Calculated properties

crystal, symmetry, case, functional, result, experiment
Cs2Cd2Te3, "P212121, #19", -, r2SCAN+rVV10, volume 41.1 Å³ per atom, -
Na2TiTeSe2, "C2/m, #12", -, HSE, calculated least direct gap 1.21 eV, -
erbium chloride, "Pnnm, #58", -, r2SCAN+rVV10, bulk modulus 22 GPa, -
cesium monoantimonide, "Pnma, #62", -, r2SCAN+rVV10, bulk modulus 15 GPa, -
LaIn(BO3)2 (10-14) surface, "R-3, #148", -, r²SCAN, surface energy 0.76 J/m², -
La2P3N7, "P-421m, #113", temperature: 300, r²SCAN, lattice thermal conductivity along c at 300 K by the Boltzmann equation in r2SCAN 14.45 W/(m K), -
Zn2IBr5, "C2, #5", -, r2SCANh, "electronic permittivity 3.38; lowest optical vibration at Γ 33 cm⁻¹; highest vibration at Γ, with the longitudinal shift 238 cm⁻¹", -
Na2BiTiNb3O4F16, "P1, #1", -, r2SCANh, calculated band gap 5.26 eV, -
β-diantimony tetroxide, "C2/c, #15", -, r2SCAN+rVV10, bulk modulus 109 GPa, "bulk modulus 105 GPa (powder, 296 K, synchrotron XRD in a diamond anvil cell)"
CdZnS2, R3m, temperature: 300, "Boltzmann equation in PET-MAD, on a structure that the potential relaxed and DFT didn't", "mean lattice thermal conductivity at 300 K by the Boltzmann equation in a learned potential 9.12 W/(m K); lattice thermal conductivity in its best direction at 300 K by the Boltzmann equation in a learned potential 9.28 W/(m K); lattice thermal conductivity in its worst direction at 300 K by the Boltzmann equation in a learned potential 8.79 W/(m K); ratio of the best direction's lattice thermal conductivity to the worst's at 300 K by the Boltzmann equation in a learned potential 1.06; mean lattice thermal conductivity with one isotope of each element at 300 K by the Boltzmann equation in a learned potential 9.50 W/(m K); mean width of the phonons, as a share of their frequency, at 300 K by the Boltzmann equation in a learned potential 1.87 %", -
BiInSe, "Pnma, #62", "temperature: 600, bands: hse06, carriers: electrons, doping: 19", r2SCAN's bands fitted to HSE06's (with spin-orbit coupling), "band gap of the bands used, in HSE06 with spin-orbit coupling 0.48 eV", -
Hf3As2Se9, "P31m, #157", -, r2SCAN+D4, bulk modulus 22 GPa, -